* WZ AlAs: r²SCAN+rVV10 volume 23 Å³ per atom [experimental value: AlAs (F-43m): volume = 22.67 Å³/atom (diffraction)]
* HgSi6O12 (#36): hybrid DFT (HSE06) theoretical least direct gap 3.91 eV, theoretical band gap with spin-orbit coupling 3.77 eV
* (001)-oriented Cs3Ta6Sn2Sb4 surface (#12): r²SCAN+rVV10 surface energy 0.1 J/m²
* ScCuAl2 (#225): DFT (r2SCAN) density 4.24 g/cm³, cohesive energy 3.98 eV/atom, states at Fermi level 0.336 per eV per atom
* Sr2Ti2Sb2OF2 (#139): DFT (r2SCAN) volume 20 Å³ per atom
* Sr6Mg2Sb2Te5 (P-3m1), (01-11) surface: r²SCAN+rVV10 ionization potential 4.5 eV
* Ti4Ta2AuC4Cl3 (C2/m): DFT (r2SCAN) shear modulus 35 GPa, Young's modulus 91 GPa
* CaZr8Mo4Sn3B20 (P-31m): DFT (r2SCAN) density 6.33 g/cm³, energy above competing phases 102 meV/atom, cohesive energy 6.41 eV/atom, states at Fermi level 0.20 per eV per atom
* K4Ba4Bi4HfSn3O24 (I4mm): DFT (r2SCAN) shear modulus 87 GPa, Young's modulus 214 GPa
* rhombohedral Sb2Te3: hybrid DFT (HSE06) theoretical least direct gap 0.43 eV
* Sr3SnSeS3 (R3m): DFT (r2SCAN) shear modulus 24 GPa, Young's modulus 61 GPa
* LaCrO3 (Pnma): DFT (r2SCAN) largest atomic moment 2.33 μB, magnetisation 0.00 T, lead of parallel spins over the best other order -80 meV per magnetic atom [experimental value: ordered moment = 2.8 μB (perovskite, for Cr)]
* KLa2AsSe2 (#164): r²SCAN+rVV10 net moment 0.0 μB per atom
* (011)-oriented BaAl2C2 surface (#11): DFT (r2SCAN) surface energy 1.0 J/m²
* ordered CuGa0.5Al0.5Te2 (#82): HSEsol theoretical least direct gap 1.72 eV, density 5.70 g/cm³, energy above competing phases 0 meV/atom [experimental value: CuGa0.5Al0.5Te2 (alloy, I-42d): band gap = 1.65 eV (film, optical absorption)]
* (100)-oriented ordered NiGe0.5Si0.5 surface (#14), slab: large: RPBE adsorption energy of H by RPBE -0.05 eV, adsorption energy of O by RPBE 0.90 eV, adsorption energy of H less that of O by RPBE -0.96 eV
* CuAl3As2Se2 (#115): DD-r²SCANH with spin-orbit coupling theoretical band gap 2.1 eV
* MnRh2Zn (#225): DFT (r2SCAN) largest atomic moment 3.74 μB, magnetisation 0.00 T, size of the spin polarisation at Fermi level 0.00 %, lead of parallel spins over the best other order -158.3 meV per magnetic atom
* ThIr2As (#14): DFT (r2SCAN) density 14.59 g/cm³, energy above competing phases 86 meV/atom, cohesive energy 6.60 eV/atom, states at Fermi level 0.36 per eV per atom
* Ca6MgRh2 (Immm): r²SCAN+rVV10 density 2.99 g/cm³, energy above competing phases 27 meV/atom, cohesive energy 3.21 eV/atom, states at Fermi level 0.61 per eV per atom
* Hf2Ni12P7 (P-6): DFT (r2SCAN) bulk modulus 210 GPa
* Nb2WO8 (#59): DFT (r2SCAN) volume 14 Å³ per atom
* Cs3AsSe3 (P213): HSE06+D3 energy of formation -1.1 eV per atom
* LiBiTiO4 (#14): r²SCAN+rVV10 net moment 0.0 μB per atom